FeIrNi₄ (space group Cmmm, no. 65)
functional: r2SCAN
interband ε2 at 3 eV: 16
interband ε2 at 5 eV: 5.5

BaHgSn (space group P6₃/mmc, no. 194)
functional: r2SCAN
principal EFG component Vzz at the Ba site: 0.46 ×10²¹ V/m²
quadrupole asymmetry parameter for barium: 0.00
Ba quadrupolar coupling magnitude: 2.61 MHz
highest ν_NQR(Ba): 1.30 MHz
principal EFG component Vzz at the Sn site: -18.8 ×10²¹ V/m²
quadrupole asymmetry parameter for tin: 0.00

GaGeLiO₄ (space group R3̄, no. 148)
functional: r²SCAN shifted to the HSE06 gap
long-wavelength limit of the optical refractive index n∞: 1.68
ion-clamped dielectric constant: 2.82
n(589 nm): 1.70
optical anisotropy Δn in the long-wavelength limit: 0.020
birefringence Δn at 589 nm: 0.020
V-number: 47

Hf₂Ni (space group I4/mcm, no. 140)
functional: r2SCAN
average Bader charge of Hf: 0.78 e
average Bader charge of Ni: -1.56 e

NaO₅PaTi (space group C2/c, no. 15)
functional: HSE06
calculated minimum direct band gap: 5.39 eV
calculated E_gap with SO coupling: 5.10 eV
calculated smallest direct gap including spin–orbit coupling (SOC): 5.10 eV

C₁₂H₂₂O₄Pb (space group P1̄, no. 2)
functional: r²SCAN+rVV10
average Bader charge of Pb: 1.51 e
average Bader charge of H: 0.01 e
average Bader charge of C: 0.29 e
average Bader charge of O: -1.27 e

NaCrGeSe3 (space group P21/m)
functional: r²SCAN+rVV10
T_Curie: 71 K
mean-field transition temperature TMF: 181 K
Curie-Weiss temperature θCW: 181 K
spin wave (SW) bandwidth WSW: 49 meV

CuF₅K (space group Imma, no. 74)
functional: r2SCAN
electron effective mass m*: 0.94 m_e

YSc3C2S2 (space group P3m1)
functional: r²SCAN + SOC
r2SCAN band gap with spin-orbit coupling: 0.08 eV

HgSnYb (space group P6₃mc, no. 186)
functional: r2SCAN
heat of formation: -0.58 eV/atom

Ga₄Pt₂Y₃ (space group C2/m, no. 12)
functional: r2SCAN
DOS(EF): 0.29 per eV per atom

CdO₄PbSr (space group P2/m, no. 10)
functional: HSE06
calculated bandgap energy: 2.08 eV

Cu₃Ge₄PtY₂ (space group P4̄m2, no. 115)
functional: r2SCAN
elastic constant C11: 158 GPa
elastic constant C12: 79.0 GPa
elastic constant C13: 101 GPa
elastic constant C33: 173 GPa
elastic constant C44: 33.3 GPa
elastic constant C66: 41.6 GPa

Pb3Ga10GeO20 (space group C2/m)
functional: r2SCAN
formation energy relative to the convex hull: 0.0 meV/atom
E_coh per atom: 4.80 eV/atom
density ρ: 6.42 g/cm^3
formation energy with SOC: -1.902 eV/atom

NS₂Sc₄ (space group Cmmm, no. 65)
functional: r2SCAN
modulus of rigidity: 68.7 GPa
Young's modulus (Y): 167 GPa
Poisson's coefficient ν: 0.21
density ρ: 3.44 g/cm^3
bulk modulus −V(∂P/∂V): 96.9 GPa
universal anisotropy: 0.47

As₂La₄Si (space group I4̄2d, no. 122)
functional: r²SCAN+rVV10
average Bader charge of La: 1.36 e
average Bader charge of Si: -1.90 e
average Bader charge of As: -1.76 e

Li₃S₄TiTl (space group P4̄3m, no. 215)
functional: r²SCAN + SOC
magnitude of the valence-band spin splitting: 0.00 meV
spin splitting of the conduction band: 150 meV
coefficient α of the linear-in-k spin splitting in the conduction band: 0.67 eV Å

Sc6AgTe2 (space group P-62m)
functional: r2SCAN
Sc–Ag nearest-neighbor distance: 2.76 angstrom
Sc–Te nearest-neighbor distance: 2.98 angstrom

RhS₄Y₅ (space group I4/mmm, no. 139)
functional: r2SCAN
principal EFG component Vzz at the Rh site: 3.89 ×10²¹ V/m²
quadrupole asymmetry parameter for rhodium: 0.00

Au₂PdSr (space group R3̄m, no. 166)
functional: r2SCAN
remark: metallic, and in good metals electrons carry most of the heat
bulk modulus divided by modulus of rigidity: 2.87
vl: 3.49 km s⁻¹
shear wave velocity: 1.70 km s⁻¹
average sound velocity: 1.91 km s⁻¹
characteristic Debye temperature Θ: 206 K
glass limit of κ_lat: 0.50 W m⁻¹ K⁻¹

CrPO4 (space group Pnma)
functional: r²SCAN+U
band gap pressure coefficient: 38.7 meV/GPa
calculated band gap volume deformation potential: -4.87 eV
calculated direct band gap deformation potential ∂Eg,dir/∂ln V: -5.13 eV
slope of ln(magnetic moment) vs. ln(volume): 0.13
bulk modulus −V(∂P/∂V): 126 GPa

BaF₆Mg (space group C2/m, no. 12)
functional: r2SCAN
saturation magnetization: 0.20 T

BaInSr₄ (space group P4/mmm, no. 123)
functional: r2SCAN
slope of ln(magnetic moment) vs. ln(volume): -0.27
bulk modulus −V(∂P/∂V): 14.2 GPa

CrLaO₃ (space group Imma, no. 74)
functional: r²SCAN+U
cell volume per atom: 11.8 Å³/atom
experiment: CrLaO3 (Pnma): volume 11.68 Å³/atom (11 K, diffraction)